Q: What does PET-OMAD-S (machine-learned potential) give for In4N2AsSb (space group Pmm2)?
A: The shear modulus (Hill average) is 21.99 GPa, the Young's modulus (Hill average) is 60.10 GPa, the Poisson's ratio (Hill average) is 0.366, the longitudinal speed of sound in a polycrystal is 4.051 km/s, the transverse speed of sound in a polycrystal is 1.861 km/s and the elastic Debye temperature is 221.6 K.

Task: estimate the PBEsol result for silver bifluoride (space group P63/mmc) (+2.4% biaxial strain in (0001), no Poisson relaxation).
Answer: electron effective mass 0.56 electron masses

Task: estimate the PBEsol result for TiMoInC (space group P63mc).
Answer: bulk modulus 167 GPa

Task: estimate the PBEsol result for CoNi5Al (space group I4mm).
Answer: formation energy -0.14 eV per atom

Task: estimate the GW (G₀W₀@PBE) result for antimony selenobromide (space group P63mc).
Answer: theoretical smallest direct gap 1.432 eV

Task: estimate the DD-r2SCANH result for Lu8O8H7F (space group R3m) (at 10 GPa).
Answer: theoretical smallest direct gap 5.194 eV

Task: estimate the LDA result for Ge5Se5S (space group Cm).
Answer: theoretical band gap 0.00 eV

Task: estimate the rMS-RPBEl result for RuH3 (space group Pm-3m).
Answer: volume 5.5 Å³ per atom

Q: What does LAK give for Li5NI2 (space group Immm)?
A: The formation energy is -0.98 eV per atom.

Task: estimate the rev-vdW-DF2 result for cubic germanium telluride.
Answer: onset of strong absorption (10 per μm) 0.642 eV, reflectance at 589 nm 82.45 %, refractive index at 589 nm 2.543, extinction coefficient at 589 nm 6.738, refractive index at 193 nm 1.857 and extinction coefficient at 193 nm 2.187
In the lab, GeTe (R3m) shows a refractive index of 6.

Q: What does HSE06 give for Hf2TlC (space group P63/mmc) (uniaxial strain ε = -3% along [0001])?
A: The theoretical band gap is 0.00 eV.

Q: What does PET-MAD-S 1.6 (machine-learned potential) give for Mg2Zn5S4Se3 (space group R3m)?
A: The formation energy is -1.11 eV per atom.

Task: estimate the MACE-MPA-0 (machine-learned potential) result for Ta6FeSb2 (space group P-62m).
Answer: elastic constant C44 92.04 GPa, Poisson's ratio (Hill average) 0.354, longitudinal speed of sound in a polycrystal 4.622 km/s, transverse speed of sound in a polycrystal 2.198 km/s and elastic Debye temperature 281.0 K

Task: estimate the optB88-vdW result for TaW2Ti4Nb2 (space group C2/m).
Answer: density of states within about 0.2 eV of the Fermi level 1.427 states/eV per atom

Q: What does SCAN0 give for silicon diselenide (space group P-3m1) (uniaxial strain ε = -1% along [11-20])?
A: The theoretical band gap is 1.94 eV.
In the lab, unstrained SiSe2 (phase not stated) shows a band gap of 2.4 eV.

Task: estimate the r²SCAN result for KRhF6 (space group R-3) (+2% (10-10) biaxial strain).
Answer: lattice constant c 7.344 Å, density 3.668 g/cm³, mean distance to the nearest neighbour 1.985 Å, shortest distance from K to its first shell of neighbours 2.768 Å, longest distance from K to its first shell of neighbours 3.008 Å and strain normal to the (10-10) plane -1.398 %
In the lab, unstrained KRhF6 (R-3) shows a = 7.406, c = 7.271 Å (single crystal, 158 K, single-crystal XRD).

Task: estimate the MACE-MPA-0 (machine-learned potential) result for Y3TaSe7 (space group Cmcm) (remark: without LO-TO splitting).
Answer: highest zone-center phonon 242 cm⁻¹

Q: What does MACE-MPA-0 (machine-learned potential) give for IrCo2Pd2 (space group P4/n)?
A: The shear modulus (Hill average) is 87.93 GPa, the Young's modulus (Hill average) is 230.2 GPa, the elastic constant C11 is 305.4 GPa, the elastic constant C12 is 136.5 GPa, the elastic constant C13 is 164.7 GPa and the elastic constant C33 is 264.6 GPa.

Task: estimate the r2SCAN+D3(BJ) result for VTi2Pt2S10 (space group P-3m1).
Answer: magnetic moment 0.07 μB per atom

Task: estimate the optB88-vdW result for MnRh2Ge4 (space group P4/mmm) (remark: doubtful: it includes the strain energy of another functional's geometry).
Answer: formation energy -0.05 eV per atom

Q: What does PBEsol give for In2ZnSnSe4 (space group I-42m) (remark: without LO-TO splitting)?
A: The highest zone-center phonon is 241 cm⁻¹.

Q: What does WC give for MgZn6S7 (space group R3m) (remark: doubtful: it includes the strain energy of another functional's geometry)?
A: The formation energy is -0.90 eV per atom.

Task: estimate the r²SCAN result for HfO2 (space group Pbcn).
Answer: theoretical smallest direct gap 5.324 eV
In experiments on HfO2 (phase not stated), the smallest direct gap is 5.9 eV.

Task: estimate the sX-LDA result for Li2MgCdSb2 (space group P-4m2) (on the lattice of Li2MgCdBi2).
Answer: theoretical band gap 0.98 eV

Task: estimate the rev-vdW-DF2 result for MnRh3Ga2 (space group P-3m1) (↑↑↓↓ spin order) (remark: doubtful).
Answer: energy relative to the parallel start 27.23 meV per Mn atom

Q: What does PBEsol give for AlN (space group Fm-3m) (-3% uniaxial strain along [110])?
A: The volume is 8.1 Å³ per atom.
In experiments on unstrained AlN (P63mc), the volume is 10.43 Å³/atom (diffraction).

Task: estimate the optB88-vdW result for Y3ScGeBiTe2 (space group Pm).
Answer: density of states within about 0.2 eV of the Fermi level 0.326 states/eV per atom

Q: What does PBEsol+DMFT give for Mn2Ir2Co2GaSi (space group P-4m2)?
A: The largest lasting moment of a d shell in the paramagnet is 3.584 μB and the largest instantaneous moment of a d shell is 3.739 μB.

Q: What does r2SCAN-L give for Mo3SiC (space group Cmcm) (remark: doubtful: it includes the strain energy of another functional's geometry)?
A: The formation energy is -0.18 eV per atom.

Q: What does HSE06 give for SrIrIn (space group Pnma)?
A: The volume is 23.7 Å³ per atom.

Q: What does MACE-MPA-0 (machine-learned potential) give for BeZnSi2As4 (space group C2)?
A: The formation energy is -0.19 eV per atom.

Task: estimate the r²SCAN result for NaHgN3O6 (space group R3) (remark: doubtful: two programs disagree under PBEsol).
Answer: electron effective mass 0.45 electron masses